DFT results

LaAgOS in P3m1, no. 156, under 1.5 GPa / LAK (remark: doubtful: this method may have relaxed the cell to another structure than the given one) / volume 22.6 A^3/atom [lab value: LaAgOS (P4/nmm) at ambient pressure: volume = 18.53 Å³/atom (diffraction)]
zincblende InP, -4.5% biaxial strain parallel to (001) / SCAN / volume 24.4 A^3/atom [lab value: unstrained InP (F-43m): volume = 25.03 Å³/atom (diffraction)]
B6AlP7 in R3m, no. 160 / GFN1-xTB (tight binding) / volume 13.2 A^3/atom
B2 MgPd / PET-MAD-S 1.6 (machine-learned potential) / volume 15.7 A^3/atom [lab value: volume = 15.78 Å³/atom (diffraction)]
InAgTe2 in P-421m, no. 113, +1.5% biaxial strain parallel to (100) / r²SCAN / volume 29.4 A^3/atom [lab value: unstrained InAgTe2 (I-42d): volume = 33.02 Å³/atom (diffraction)]
B2 CuZr, +1% biaxial strain parallel to (111) / GGA-PBEsol / volume 17.0 A^3/atom
B3 AlAs / GGA-PBE / volume 23.7 A^3/atom [lab value: volume = 22.67 Å³/atom (diffraction)]
MgAg2Cd in Fm-3m / GGA-PBE / volume 18.9 A^3/atom [lab value: volume = 18.29 Å³/atom (diffraction)]
rocksalt LiCl, +1% biaxial strain parallel to (001) / PBE+D4 / volume 16.6 A^3/atom [lab value: unstrained LiCl (Fm-3m): volume = 17.00 Å³/atom (diffraction)]
WMoS2Se2 in P-6m2, no. 187, -3% biaxial strain parallel to (0001) / GFN1-xTB (tight binding) (remark: doubtful: it relaxed to a cell whose proportions differ from the given one's by over 8%) / volume 17.2 A^3/atom
Al2NP in P-4m2, no. 115, +0.8% biaxial strain parallel to (110) / GGA-PBEsol / volume 15.0 A^3/atom
CuNi2AuSn2 in P-3m1 / GGA-PBE / volume 15.8 A^3/atom
CoSiSb in Pbca, no. 61 / GGA-PBE / volume 17.0 A^3/atom
VTa2NbC4 in Pmm2, no. 25 / GGA-PBEsol / volume 10.5 A^3/atom
Co3Al4 in C2/m / GGA-PBEsol / volume 13.8 A^3/atom
InGaSe2 in I222, +1.2% biaxial strain in the (001) plane / GGA-PBEsol / volume 24.7 A^3/atom
YbReMnSb2 in P3m1, no. 156 / GGA-PBE / volume 23.1 A^3/atom
YInO3 in R32 / AM05 / volume 13.6 A^3/atom [lab value: YInO3 (P63cm): volume = 13.86 Å³/atom (diffraction)]
hexagonal MoP / GGA-PBE / volume 14.5 A^3/atom [lab value: volume = 14.35 Å³/atom (diffraction)]
ordered In0.5Ga0.5S in P-3m1, no. 164, +1.5% biaxial strain parallel to (0001) / PBE+D3(BJ) / volume 24.3 A^3/atom
MgSiO3 in Cm, +0.75% biaxial strain in the (100) plane / SevenNet-0 (machine-learned potential) (remark: doubtful: it relaxed to a cell whose proportions differ from the given one's by over 8%) / volume 10.6 A^3/atom [lab value: unstrained MgSiO3 (Pbca): volume = 10.42 Å³/atom (diffraction)]
Li3Mn3SbO8 in C2/m, no. 12, +1.2% biaxial strain parallel to (001) / GGA-PBEsol / volume 10.6 A^3/atom
HfWO5 in Pm, no. 6 / RPBE / volume 14.2 A^3/atom
ordered AlP0.5As0.5 in P3m1, no. 156 / GFN1-xTB (tight binding) / volume 21.5 A^3/atom
CdHgS2 in Pmm2, -3% biaxial strain in the (100) plane / GGA-PBE / volume 25.7 A^3/atom
BiGaSe2Te in P3m1, at 1.5 GPa / r²SCAN+D3(BJ) / volume 26.0 A^3/atom
KAg2Cl3 in Immm, no. 71 / r²SCAN / volume 24.1 A^3/atom
ordered ZnSe0.5Te0.5 in P-4m2, no. 115, uniaxial strain ε = +1% along [110] / PET-MAD-S 1.6+D3(BJ) (machine-learned potential) / volume 25.2 A^3/atom
MnAl2B6 in R-3m, no. 166 / GGA-PBE / volume 8.1 A^3/atom
Ti3AlC2 in P63/mmc, +1.5% uniaxial strain along [0001] / GGA-PBE / volume 12.9 A^3/atom
BaIrO3 in Pm-3m, no. 221 / GGA-PBE / volume 13.6 A^3/atom [lab value: volume = 13.79 Å³/atom (diffraction)]
FeIrCdPb in P4mm, no. 99 / GGA-PBEsol / volume 17.2 A^3/atom